Crystal	Symmetry	System	experiment	Method	Remark	Result
MnFe3	R-3m	(11-20) surface, 6.0 Å film	-	PBEsol	doubtful	D(E) averaged from about 0.2 eV below to about 0.2 eV above E<sub>F</sub> 1.806 states/eV per atom
Co<sub>3</sub>S<sub>4</sub>	I4<sub>1</sub>/amd	neutral oxygen in an interstitial position (O<sub>i</sub>), 28-atom supercell	-	AM05	-	D(E) averaged from about 0.4 eV below to about 0.4 eV above E<sub>F</sub> 0.575 states/eV per atom
ZrTa2Si6	C222	(001) surface, 20.1 Å film	-	MACE-MPA-0 (machine-learned potential)	-	surface energy γ 1.99 J/m2
SiCO<sub>4</sub>	C222<sub>1</sub>	-	-	HSE06	-	computed largest energy gap near the Fermi level 8.573 eV; computed gap between the highest occupied and lowest unoccupied levels 8.573 eV
3R-WS<sub>2</sub>	-	selenium-on-sulfur substitution (Se<sub>S</sub>) (site 1 of 2), substituted fraction x = 1/24	undoped WS2 (3R, R3m): optical gap 2.07 eV	PBE0+D3(BJ)-ATM	-	computed largest energy gap near the Fermi level 2.224 eV; computed gap between the highest occupied and lowest unoccupied levels 2.224 eV
YScInN<sub>3</sub>	I4mm	-	-	LDA	-	conduction-band effective mass 0.27 m_0
(10-10) Cs<sub>2</sub>ClBr surface	R-3m	7.4 Å slab	-	PBE	-	valence band maximum below the vacuum level 5.04 eV
(11-20) InAlPBi surface	R3m	8.6 Å slab	-	SevenNet-0 (machine-learned potential)	-	surface energy γ 0.38 J/m2
(11-20) GeSi<sub>3</sub> surface	R3m	3.9-Å-thick slab passivated with hydrogen	-	PBE	-	valence band maximum below the vacuum level 5.09 eV
zinc-blende GaAs	F-43m	(110) surface, 18.3 Å film	bulk GaAs (zincblende, F-43m): band gap 1.4 eV	PBE+D3(BJ)	-	computed band gap 0.62 eV
(0001) hcp Ag surface	P6<sub>3</sub>/mmc	4.8 Å slab	Ag (Fm-3m): mean surface energy 1.14 J/m²	SCC-DFTB (tight binding)	-	surface energy γ 1.03 J/m2
CrReO<sub>4</sub>	P-43m	indium-on-chromium substitution (In<sub>Cr</sub>), substituted fraction x = 1/8	-	r2SCAN	-	total spin moment per cell 35 Bohr magnetons; maximum site-projected spin moment 3.394 Bohr magnetons
(010) CoFe surface	Cmmm	10.0 Å slab	-	PBEsol	-	D(E) averaged from about 0.2 eV below to about 0.2 eV above E<sub>F</sub> 0.892 states/eV per atom; degree of spin polarisation around E<sub>F</sub> -66.39 %; maximum site-projected spin moment 2.804 Bohr magnetons
Ge<sub>18</sub>SnSi	Cm	-	-	PET-OMat-S (machine-learned potential)	-	bulk modulus 55 GPa
CsH2PO4	P21/m	neutral O interstitial, 32-atom cell	-	LDA	doubtful: the cell's symmetry or starting geometry may have kept it from a lower structure	computed largest energy gap near the Fermi level 3.076 eV; computed gap between the highest occupied and lowest unoccupied levels 0.188 eV
Fe3CoPdNi	Amm2	(010) surface, 7.3 Å film	-	AM05	-	magnetic moment 1.83 μB per atom
BiSbSTe2	R3m	sheet, 1 layer	-	PET-OMAD-S+D3(BJ) (machine-learned potential)	-	formation energy per atom -0.08 eV atom⁻¹
Pd<sub>4</sub>Pt<sub>2</sub>Si<sub>3</sub>	Amm2	-	-	WC	doubtful: it includes the strain energy of another functional's geometry	formation energy per atom -0.73 eV atom⁻¹
NaGeN	P63mc	(11-20) surface, 6.2 Å film	-	PBE	-	surface energy γ 0.77 J/m2
PdPtSTe	R3m	sheet, 1 layer	-	LDA	doubtful: it includes the strain energy of another functional's geometry	formation energy per atom -0.18 eV atom⁻¹
(11-20) Li<sub>4</sub>Mg<sub>2</sub>AuGa surface	R3m	4.6 Å slab	-	WC	doubtful: it includes the strain energy of another functional's geometry	surface energy γ 0.85 J/m2
Al<sub>2</sub>NP	P3m1	-	-	PBE	-	lattice parameter along the a axis 3.489 Å; cell length c 5.794 Å
Hf<sub>3</sub>Ti	Imm2	-	-	PET-OMat-S (machine-learned potential)	-	formation energy per atom 0.03 eV atom⁻¹
(11-20) NaBiS<sub>2</sub> surface	R-3m	8.0 Å slab	-	PBE	-	E<sub>vac</sub> − E<sub>CBM</sub> 2.90 eV
(11-20) CuPt-ordered GaAlAs<sub>2</sub> surface	R3m	10.2 Å slab	-	r2SCAN	-	computed band gap 1.14 eV
BaZrO<sub>3</sub>	I4/mcm	-	BaZrO3 (Pm-3m): shear modulus 97.2 GPa (polycrystal, 96% dense, 298 K), Young's modulus 240.5 GPa (polycrystal, 96% dense, 298 K)	PBEsol	-	polycrystalline shear modulus in the Voigt-Reuss-Hill approximation 78.31 GPa; Young's modulus E in the Hill approximation 201.4 GPa; elastic constant C<sub>11</sub> 264.4 GPa; elastic constant C<sub>12</sub> 93.29 GPa; elastic constant C<sub>13</sub> 94.59 GPa; elastic constant C<sub>33</sub> 324.0 GPa
Sr<sub>2</sub>TiRuO<sub>6</sub>	I4/m	-	-	MACE-MPA-0 (machine-learned potential)	doubtful: the cell and its end members may not have kept one structure	E<sub>mix</sub> (ref. SrRuO<sub>3</sub> and SrTiO<sub>3</sub>, both I4/mcm) -11.45 meV atom⁻¹
CeLaAl2Si2	Imm2	-	-	PET-OMat-S (machine-learned potential)	-	lowest ω<sub>opt</sub>(Γ) (< 0 if imaginary) 103.6 cm^-1
(111) CdH<sub>2</sub> surface	Fm-3m	11.7 Å slab	-	r2SCAN	doubtful: the cells may differ in a second way, such as a distortion that only some of them made, so their differences needn't come from the stated change	WF 3.83 eV
(010) TiPtSi<sub>2</sub> surface	Pmc2<sub>1</sub>	9.4 Å slab	-	r2SCAN	-	D(E) averaged from about 0.2 eV below to about 0.2 eV above E<sub>F</sub> 0.487 states/eV per atom
Na<sub>3</sub>LiNb<sub>4</sub>O<sub>12</sub>	C2	-	-	SCAN	doubtful: it includes the strain energy of another functional's geometry	formation energy per atom -2.64 eV atom⁻¹
W<sub>4</sub>MoN<sub>5</sub>	P-6m2	neutral molybdenum vacancy (V<sub>Mo</sub>), 40-atom supercell	-	r2SCAN	-	D(E) averaged from about 0.4 eV below to about 0.4 eV above E<sub>F</sub> 0.437 states/eV per atom